Calculated properties

ordered Mg0.2Cd0.6Zn0.2S0.6Se0.4 (P1) (P1 ordered phase, 45% dissimilar pairs) was studied in DFT-r2SCAN, where its volume per atom equals 24.8 Å³ per atom.
Within N12, Sc2Pt8P (P4/mmm) (at p = 3 GPa) is found to have a volume per atom of 15.2 Å³ per atom.
Within PET-OMAD-S (machine-learned potential), Cu2C3S3 (P-1) (remark: without LO-TO splitting) is found to have an ω_max(Γ) of 1481 cm^-1.
Within rSCAN, IrCuNi2Al4 (R-3m) is found to have a D(E) averaged from about 0.2 eV below to about 0.2 eV above E_F of 0.288 states/eV per atom.
Within DFT-HSE06, K2SnH5F (I4mm) is found to have a theoretical band gap of 2.72 eV.
CrHfCN (Imma) was studied in DFT-HSE06 (remark: doubtful: it includes the strain energy of another functional's geometry), where its ΔE relative to the I-4m2 configuration equals -11.98 meV atom⁻¹.
HfZrSTeSe2 (Pm) (-1.5% biaxial strain in the (100) plane) was studied in r²SCAN+D3(BJ), where its volume per atom equals 25.7 Å³ per atom.
Pt5NiAu4 (P4/mmm) was studied in DFT-PBEsol, where its mass density equals 19.75 g/cm^3, its mean distance to the closest neighbouring atom equals 2.717 Å, its lattice parameter a equals 2.779 Å, its c equals 19.84 Å and its average of the 12 shortest interatomic distances from the Au site equals 2.826 Å.
Within DFT-r2SCAN, MoIr2Co (Ama2) is found to have an E_f of -0.23 eV atom⁻¹.
Within DFT-PBEsol, ordered Y2S0.5Te2.5 (C2/m) is found to have a Debye temperature Θ_D from the average sound velocity of 200.2 K.
Hf2SnS4Te2 (P3m1) ((0001) in-plane biaxial strain of -2.4%) was studied in HSE06+D3(BJ), where its D(E) averaged from about 0.2 eV below to about 0.2 eV above E_F equals 0.167 states/eV per atom.
Pd3ZnO6 (Cmmm) was studied in WC, where its theoretical band gap equals 0.16 eV.
TiSnS2Se2 (P-3m1) was studied in rev-vdW-DF2, where its c44 equals 7.85 GPa and its Hill-averaged Poisson ratio equals 0.268.
ordered ScSe0.2S0.8 (Immm) (uniaxially strained by -1.5% along [100]) was studied in DFT-PBEsol, where its volume per atom equals 17.5 Å³ per atom.
Within mBEEF, Cd2SiTe4 (I-42m) is found to have a hole effective mass (harmonic mean over directions) of 0.555 m_e.
Within WC, Cr2NiAu (P4/mmm) (uniaxially strained by +2.4% along [110]) is found to have a D(E) averaged from about 0.4 eV below to about 0.4 eV above E_F of 1.069 states/eV per atom and a maximum spin magnetic moment on a single atom of 2.138 μ_B.
Within DFT-PBEsol, Pb2MgSnSe2S2 (Pm) is found to have an average of the 6 shortest interatomic distances from the Mg site of 2.767 Å.
Within DFT-r2SCAN, FeNbF6 (Fm-3m) (at 4.5 GPa) is found to have a lattice parameter a of 7.883 Å, a mass density of 3.563 g/cm^3, a mean distance to the closest neighbouring atom of 1.971 Å, a minimum first-shell distance around Fe of 1.970 Å, a distance from iron to the furthest atom in its first coordination sphere of 1.970 Å and a change in cell volume of -4.114 %.
Within MS2, InGa2NAsP (Pm) (Pm ordered phase, 56% dissimilar pairs) (remark: doubtful: it includes the strain energy of another functional's geometry) is found to have a total energy with respect to the Pm configuration with 67% unlike-atom pairs of -1.073 meV atom⁻¹.
Within BEEF-vdW, In2Ga4PSb5 (P3m1) is found to have an E_f of -0.10 eV atom⁻¹.
Within MEAM (force field), TiNiAl6 (C2) is found to have a VRH shear modulus G of 42.95 GPa, a Hill-averaged Young's modulus of 115.1 GPa, a highest Γ-point phonon frequency of the simulation cell of 395.4 cm^-1, a Hill-averaged Poisson ratio of 0.340, a longitudinal wave velocity of the polycrystalline aggregate of 6.956 km s⁻¹ and a transverse sound velocity v_t of the polycrystalline aggregate of 3.425 km s⁻¹.
Within SCAN, Li2CuCl3 (I4/mmm) is found to have a volume per atom of 16.6 Å³ per atom.
Within PBEsol+DMFT, Hf3NiN (Cmcm) is found to have a long-time d-shell moment in the paramagnet (maximum over sites) of 0.051 μ_B, a largest instantaneous d-shell magnetic moment of 1.062 μ_B and a QP mass enhancement of 1.063.
Ba6NiAu (P-31c) was studied in DFT-PBEsol (remark: without LO-TO splitting), where its ω_max(Γ) equals 105 cm^-1.
Sn2TiSe5S (Cm) was studied in HSEsol, where its theoretical band gap equals 0.46 eV.
chloranil (C6Cl4O2) (at p = 3 GPa) was studied in rVV10, where its volume per atom equals 14.4 Å³ per atom. In experiments on C6Cl4O2 (P21/c) at ambient pressure, the volume is 16.71 Å³/atom (123 K, diffraction).
BaScAgTe3 (Cmcm) was studied in DFT-HSE06, where its theoretical band gap equals 0.95 eV.
Within DFT-PBEsol, CdSnO3 (R32) is found to have a mass density of 7.150 g/cm^3, a mean distance to the closest neighbouring atom of 2.115 Å, a lattice parameter a of 5.581 Å, a c of 14.42 Å and an average of the 6 shortest interatomic distances from the Cd site of 2.331 Å. Experiment gives CdSnO3 (perovskite type, Pnma) a density of 7.615 g/cm³ (X-ray cell volume).
Within MACE-MPA-0+D3(BJ) (machine-learned potential), Sc2Si4O11 (P-1) is found to have an E_f of -3.10 eV atom⁻¹.
Within SevenNet-0 (machine-learned potential), YAgSn (P63mc) (+3.6% (0001) biaxial strain, out-of-plane dimension fixed) is found to have a strain energy E_s of 30.93 meV atom⁻¹ and a ⟨σ_∥⟩ (tension positive) of 5.101 GPa.
MgHg7Te8 (I-42m) was studied in r²SCAN0, where its theoretical band gap equals 0.90 eV.
Within WC, Sc5Ag4Cd (P4/mmm) is found to have a D(E) averaged from about 0.2 eV below to about 0.2 eV above E_F of 0.904 states/eV per atom.